[r²SCAN+rVV10] Er-211 (BaEr2CuO5): mean atomic volume = 13.2 A^3/atom; vs measured: volume 13.40 Å³/atom (diffraction)